[HSE06] Ca2AgNpO6 (C2/m): computed minimum vertical gap between the valence and conduction bands = 1.88 eV
[r²SCAN] YSn2 (Cmmm): ΔHf = -0.61 eV/atom; vs lab value: YSn2 (Cmcm): formation enthalpy = -195 kJ/mol (give or take 0.043, at room temperature, by calorimetry)
[r2SCAN+rVV10] Cu2ZnNiTe4 (I-42m): elastic stiffness C11 = 65.9 GPa, elastic stiffness C12 = 56.5 GPa, elastic stiffness C13 = 53.8 GPa, elastic stiffness C33 = 63.3 GPa, elastic stiffness C44 = 18.9 GPa, elastic stiffness C66 = 15.1 GPa
[r2SCAN+rVV10] HfTe5 (Cmcm): bulk modulus = 25 GPa
[r²SCAN] TlLaO (P4/nmm): volume-normalised absorption cross-section of a small spherical particle in water over 400–700 nm = 22 μm²/μm³, volume-normalised absorption cross-section of a small spherical particle in water over 700–1350 nm = 4.8 μm²/μm³
[r²SCAN] Mg8IrSn2 (Immm): Ir 5d orbital occupancy per atom = 8.8, Ir 5d-band center vs. EF (occupied states) = -2.42 eV, Sn 5s orbital occupancy per atom = 1.8, Sn 5s-band center vs. EF (occupied states) = -7.72 eV, Sn 5p orbital occupancy per atom = 4.4, Sn 5p-band center vs. EF (occupied states) = -2.79 eV
[r2SCAN+rVV10] Rb2NpSbTe4 (P2/m): centroid of the occupied Sb 5s PDOS (E_VBM = 0) = -8.62 eV, Sb 5p orbital occupancy per atom = 2.6, Te 5s orbital occupancy per atom = 1.8, centroid of the occupied Te 5s PDOS (E_VBM = 0) = -10.51 eV, Te 5p orbital occupancy per atom = 4.7, centroid of the occupied Te 5p PDOS (E_VBM = 0) = -1.95 eV
[r2SCAN + spin-orbit coupling] BiGaO3 (Cm): VB spin splitting = 18 meV, valence-band linear Rashba/Dresselhaus spin-splitting coefficient = 0.35 eV Å, magnitude of the conduction-band spin splitting = 22 meV, CB spin-splitting coefficient α = 0.40 eV Å